Simulation summary

HSE06 hybrid DFT run on D019 PtCo3, (0001) surface plane, 6.1 Å film finished: workfunction = 4.65 eV
r2SCAN meta-GGA run on Al4Ga2P3As3 (Cm, #8), Si_P center (site 3 of 3), 1 in 6 finished: cell parameter a = 20.51 Å, lattice parameter b = 3.960 Å, unit-cell edge length c = 6.841 Å, average nearest-neighbor distance at the 4-coordinate dopant site = 2.429 Å, relative change in volume per atom = 1.154 %
DFT (PBEsol) run on MgNiN (P4/mmm), (110) surface, 6.6 Å film finished: electronic density of states near the Fermi level (within about 0.2 eV) = 0.538 states/eV per atom, DOS spin polarization near EF = -3.83 %, max. atomic spin moment ms = 0.320 μ_B
DD-r2SCANH run on Ag3MnP2O8 (P-1), neutral Ag vacancy (5-fold site), 42-atom cell finished: calculated largest eigenvalue gap in the neighborhood of the Fermi level = 2.613 eV, calculated highest occupied to lowest unoccupied eigenvalue gap = 2.613 eV, net spin magnetic moment per cell = 11 μ_B, max. atomic spin moment ms = 3.532 μ_B
r2SCAN meta-GGA run on MgLaY (I4mm), (100) surface, 9.4 Å film finished: surface energy = 0.89 J m⁻²
r2SCAN meta-GGA run on Au8Cu7Mo (I4/mmm), middle pair finished: electronic density of states near the Fermi level (within about 0.4 eV) = 0.363 states/eV per atom, E_int of the pair (< 0 for attraction) = -1.380 eV
r2SCAN meta-GGA run on Ga4CuNi3Ca2 (P-4m2, #115) finished: cell parameter a = 4.188 Å, unit-cell edge length c = 9.523 Å
BEEF-vdW run on Al6Pd4Ca (P-6m2, #187), neutral V_Al center (12-fold site), 33-atom cell finished: electronic density of states near the Fermi level (within about 0.4 eV) = 0.386 states/eV per atom
DFT (PBEsol) run on Zr4ScN4 (I4/m, #87) finished: elastic stiffness constant C33 = 463.9 GPa, elastic stiffness constant C44 = 117.2 GPa, polycrystalline Poisson's ratio ν (Hill average) = 0.239, aggregate compressional wave velocity VP = 7.651 km/s, S-wave velocity of the polycrystalline material = 4.479 km/s, Debye temperature from elastic constants = 627.3 K
DFT-LDA run on TiSiO4 (F-43m), neutral Si vacancy, 24-atom cell finished: net spin magnetic moment per cell = 4 μ_B, max. atomic spin moment ms = 0.521 μ_B
r2SCAN+rVV10 run on BiSb2GaSe6 (Cm, #8), ultrathin sheet, 2 layers finished: calculated minimum direct energy gap = 0.829 eV
r2SCAN meta-GGA run on In3AgP2Se2 (P-4m2, #115), Te_P center, 1 in 8 finished: substitution energy = 0.85 eV
MVS run on IrPdSi2 (Pmc21), (010) surface, 6.1 Å film (remark: doubtful) finished: workfunction = 4.27 eV
r2SCAN+D3(BJ) run on Pt2TaSSe5 (Cm, #8), ultrathin sheet, 2 layers finished: cleaving energy = 0.43 J m⁻²
DFT (PBEsol) run on double perovskite OsLiBa2O6 finished: electronic density of states near the Fermi level (within about 0.4 eV) = 0.529 states/eV per atom
optB88-vdW run on NiZnYGe2 (I-4m2, #119), Hf_Y center, 1 in 5 finished: electronic density of states near the Fermi level (within about 0.4 eV) = 0.257 states/eV per atom
WC run on Ga2Y2Se (R-3m, #166), (11-20) surface plane, 8.2 Å film finished: calculated bandgap = 0.00 eV
HSE06 hybrid DFT run on ordered AgTe0.5S0.5 (Cmc21, #36), (1 0 0) surface plane, 11.1 Å film (remark: doubtful: it includes the strain energy of another functional's geometry) finished: surface energy = 0.25 J m⁻²
r2SCAN meta-GGA run on Ge2Si (Cm, #8) finished: cell parameter a = 6.811 Å, lattice parameter b = 11.80 Å, unit-cell edge length c = 6.500 Å
r2SCAN meta-GGA run on SOD-zinc monoxide, F_O center, 1 in 12 finished: cell parameter a = 5.631 Å, average nearest-neighbor distance at the 4-coordinate dopant site = 2.178 Å, relative change in volume per atom = 2.009 %
MS-B86bl run on SrMg6Ge2 (P4/mmm), As substituting for Ge, 1 in 8 (remark: doubtful: it includes the strain energy of another functional's geometry) finished: substitution energy = -0.66 eV
DFT (PBEsol) run on Y8Si5As (I-4), neutral Y vacancy (site 1 of 2), 28-atom cell, from the pure elements finished: ΔEf = 3.06 eV
r2SCAN meta-GGA run on barytocalcite Ba0.5Ca0.5CO3 finished: cell volume per atom = 13.3 A^3/atom [lab value: volume 13.32 Å³/atom (diffraction)]
DFT (PBEsol) run on ordered Mg0.5Zn0.5O (I-42d, #122), neutral V_Mg center, under +0.75% of biaxial strain in the (001) plane, 32-atom cell, from the pure elements finished: ΔEf = 8.17 eV
r2SCAN meta-GGA run on TaVC2 (P3, #143), neutral C_i center, 36-atom cell finished: electronic density of states near the Fermi level (within about 0.4 eV) = 0.420 states/eV per atom
HSE06 hybrid DFT run on ordered Ba0.25Sr0.75S (P4/mmm, #123) finished: cell volume per atom = 29.0 A^3/atom
HLE17 run on Mg2CdZnS3Te (Pm) finished: conduction-band effective mass = 0.28 m_e
OFR2 run on AlW2V3 (P4/mmm, #123), (1 0 1) surface plane, 11.7 Å film finished: electronic density of states near the Fermi level (within about 0.2 eV) = 0.912 states/eV per atom
r2SCAN meta-GGA run on Rh2LaB2N (I4/mmm, #139), (1 0 0) surface plane, 7.7 Å film finished: workfunction = 3.74 eV
HSE06 hybrid DFT run on Al2Cu4HfCa (P-6m2, #187) finished: electronic density of states near the Fermi level (within about 0.4 eV) = 0.333 states/eV per atom
MACE-MPA-0 (machine-learned potential) run on KNbO3 (Amm2), Cd substituting for K, 1 in 6 finished: substitution energy = 2.76 eV
rVV10 run on 2H-niobium(IV) selenide, Cl_Se center, 1 in 16 (remark: doubtful: the cells may differ in a second way, such as a distortion that only some of them made, so their differences needn't come from the stated change) finished: electronic density of states near the Fermi level (within about 0.4 eV) = 0.672 states/eV per atom